With DFT-LDA, we obtain for the neutral N vacancy (V_N) (next to 6 Sc) in Sc2InN3 (P-3m1, trigonal) (in-plane biaxial strain of +3%, (0001) orientation (pseudocubic {111}), 24-atom simulation cell) a mean outward shift of the defect site's first shell of neighbours of 0.078 Å and a largest shift of a host atom of 0.079 Å.
Calculations on the ordered Ge0.8Si0.2 (100) surface (C2/m, monoclinic) (11.4 Å thick hydrogen-passivated film) with HSE06@PBE yield a calculated band gap of 1.6 eV. Experimentally, bulk Ge0.8Si0.2 (diamond, random alloy, Fd-3m) has a band gap of 0.85 eV (300 K).
Calculations on HfNbB4 (Immm, orthorhombic) with SevenNet-l3i5 (machine-learned potential) yield an energy of mixing from HfB2 and NbB2 in the P6/mmm structure of -19.54 meV/atom.
With DFT (PBE), we obtain for the Nb2W3Mo2 (100) surface (C2/m, monoclinic) (9.9 Å slab) a work function of 3.8 eV.
Calculations on ordered Al0.8Ga0.2P0.8Sb0.2 (Cm, monoclinic) with PET-MAD-S 1.6 (machine-learned potential) yield a formation energy of -0.6 eV/atom.
With DFT (PBEsol), we obtain for the CSi2N4 (010) surface (P21/m, monoclinic) (4.1 Å slab) a surface energy of 2.1 J/m2.
With DFT (PBEsol), we obtain for Bi at the Zr position (Bi_Zr) in Ba2ZrSnO6 (P4/mmm, tetragonal) (substitution level 1/4) (remark: doubtful) a net spin moment of the cell of 0.002 μB and a largest spin moment on one atom of 0.001 μB.
With rev-vdW-DF2, we obtain for I at the S position (I_S) in CdBe3SSe3 (R3m, rhombohedral) (substitution level 1/4) (remark: doubtful) a net spin moment of the cell of 0.221 μB and a largest spin moment on one atom of 0.007 μB.
Calculations on neutral O in an interstitial position (O_i) in HfWC (P3m1, trigonal) (27-atom supercell) with DFT (PBEsol) (remark: doubtful: the average over energy may be far from the value at the Fermi level itself, and can even change the other way) yield a density of states within about 0.4 eV of the Fermi level of 0.419 states/eV per atom.
Calculations on a sheet of SnGeCr2Te6 with DFT-LDA yield a calculated band gap of 0.0 eV.
Calculations on the Ga2AlPAs2 (010) surface (Imm2, orthorhombic) (18.0 Å slab) with PET-OMat-S (machine-learned potential) yield a surface energy of 0.6 J/m2.
With DFT (PBE), we obtain for a neutral H interstitial in tetragonal WSi2 (I4/mmm) (27-atom cell, W-rich) (remark: doubtful: it includes the strain energy of another functional's geometry) a formation energy of 1.7 eV.
With MACE-MPA-0 (machine-learned potential), we obtain for the ordered Mg0.5Cd0.25Zn0.25O (110) surface (P4mm, tetragonal) (4.4 Å slab) a surface energy of 0.6 J/m2.
Calculations on AlVC2 (R3m) with PET-MAD-S 1.6+D3(BJ) (machine-learned potential) yield an elastic constant C44 of 57.11 GPa, a Poisson's ratio (Hill average) of 0.329, a longitudinal speed of sound in a polycrystal of 8.504 km/s, a transverse speed of sound in a polycrystal of 4.290 km/s and an elastic Debye temperature of 631.9 K.
With DFT (PBEsol), we obtain for Zn substituting for Al (site 2 of 5) in WMoAl10 (P312) (1 in 30) (remark: doubtful: it includes the strain energy of another functional's geometry) a substitution energy of 0.6 eV.
With r2SCAN meta-GGA, we obtain for the In3P2As (11-20) surface (P3m1, trigonal) (4.3 Å slab) a surface energy of 0.5 J/m2.